With r²SCAN, we obtain for rhombohedral AlN2Sc in R-3m, No. 166 a volume of 9.8 Å^3/atom.
With GGA-PBE, we obtain for GeZr2O6 in C2 (+1% uniaxial strain along [001]) a volume of 21.6 Å^3/atom.
With WC, we obtain for monoclinic barium disulfide in C2/c, No. 15 a volume of 28.5 Å^3/atom. In the lab, BaS2 (C2/c) shows a volume of 29.04 Å³/atom (diffraction).
With PET-MAD-S 1.6 (machine-learned potential), we obtain for monoclinic IrPt3Si4 in Pm, No. 6 (+2.4% (010) biaxial strain) a volume of 15.2 Å^3/atom.
With WC, we obtain for hexagonal BeSiZr in P63/mmc, No. 194 (-1.5% (10-10) biaxial strain) a volume of 14.0 Å^3/atom.
Calculations on Pb2ZrHfO6 in R3m with GGA-PBE yield a volume of 14.8 Å^3/atom.
With r2SCAN+rVV10, we obtain for LaLi in Pm-3m a volume of 29.8 Å^3/atom.
Calculations on tetragonal Te4Ti5 in I4/m, No. 87 (pressurized to 8 GPa) with PET-OMat-S (machine-learned potential) yield a volume of 19.7 Å^3/atom. Experimentally, Te4Ti5 (I4/m) at ambient pressure has a volume of 21.65 Å³/atom (diffraction).
Calculations on gallium arsenide (under uniaxial strain of +0.8% in the [110] direction) with GGA-PBE yield a volume of 23.8 Å^3/atom. As measured, unstrained GaAs (F-43m) has a volume of 22.59 Å³/atom (diffraction).
With GGA-PBEsol, we obtain for monoclinic Ge3PbSn4 in Pm, No. 6 a volume of 30.8 Å^3/atom.
Calculations on MgCNi3 in Pm-3m with RPBE yield a volume of 11.4 Å^3/atom.
With WC, we obtain for B20 CoSi in P213 a volume of 10.6 Å^3/atom.
Calculations on cubic potassium hexafluorosilicate in Fm-3m, No. 225 (under uniaxial strain of +1.5% in the [111] direction) with r²SCAN yield a volume of 14.5 Å^3/atom. Experiment gives unstrained K2SiF6 (Fm-3m) a volume of 14.99 Å³/atom (diffraction).
Calculations on cubic Co7Fe9 in Pm-3m, No. 221 (under uniaxial strain of -0.8% in the [110] direction) with GGA-PBE yield a volume of 11.5 Å^3/atom.
Calculations on Mn3ISn2N in R3m with GGA-PBEsol yield a volume of 16.1 Å^3/atom.
Calculations on β-gallium nitride (pressurized to 1.5 GPa) with DFT-LDA yield a volume of 11.0 Å^3/atom. Measurements on GaN (P63mc) at ambient pressure find a volume of 11.52 Å³/atom (diffraction).
Calculations on rhombohedral P2PbSn in R3m, No. 160 (+4.5% (0001) biaxial strain) with r2SCAN+D3(BJ) yield a volume of 32.8 Å^3/atom.
Calculations on Ruddlesden-Popper MnO4Sr2 with PET-OMat-S (machine-learned potential) yield a volume of 13.4 Å^3/atom. Measurements on MnO4Sr2 (I4/mmm) find a volume of 12.80 Å³/atom (diffraction).
Calculations on tetragonal AsBiGa2 in P-4m2, No. 115 (-0.75% (110) biaxial strain) with GGA-PBE yield a volume of 28.2 Å^3/atom.
With PET-MAD-S 1.6 (machine-learned potential), we obtain for monoclinic B3O10SbZn4 in Cm, No. 8 (under uniaxial strain of +2% in the [100] direction) a volume of 11.1 Å^3/atom.
With DFT-LDA, we obtain for tetragonal Hf2O6PbSr in P4/mmm, No. 123 (pressurized to 3 GPa) a volume of 13.3 Å^3/atom.
With PBE+D3(BJ), we obtain for WZ aluminum arsenide a volume of 22.8 Å^3/atom. As measured, AlAs (F-43m) has a volume of 22.67 Å³/atom (diffraction).
Calculations on orthorhombic O9SW2 in Cmmm, No. 65 with GGA-PBE yield a volume of 13.4 Å^3/atom.
Calculations on monoclinic CGe3Si3Sn in Cm, No. 8 (under uniaxial strain of +2.4% in the [001] direction) with r2SCAN+rVV10 yield a volume of 19.9 Å^3/atom.
With PET-OMat-S (machine-learned potential), we obtain for orthorhombic BrCl5RbTl5 in Pmmm, No. 47 (-2.4% (001) biaxial strain) a volume of 35.0 Å^3/atom.
With GGA-PBE, we obtain for orthorhombic BiCaPZn2 in Pmmm, No. 47 a volume of 24.2 Å^3/atom.
With DFT-LDA, we obtain for tetragonal BrITl2 in P4/mmm, No. 123 a volume of 36.2 Å^3/atom.
With GGA-PBEsol, we obtain for rhombohedral Hf3TiW8 in R3m, No. 160 a volume of 17.7 Å^3/atom.
Calculations on hexagonal Mg2SbTe2 in P63/mmc, No. 194 with r2SCAN+D4 yield a volume of 28.3 Å^3/atom.
With GGA-PBE, we obtain for PbRuSe4 in Cmmm a volume of 26.9 Å^3/atom.
Calculations on IrTe2 in P-3m1 with rVV10 yield a volume of 25.9 Å^3/atom. Experiment gives IrTe2 (C2) a volume of 23.77 Å³/atom (100 K, diffraction).
With r²SCAN, we obtain for trigonal Mg2Sb2Sr in P-3m1, No. 164 a volume of 30.4 Å^3/atom. As measured, it has a volume of 29.96 Å³/atom (diffraction).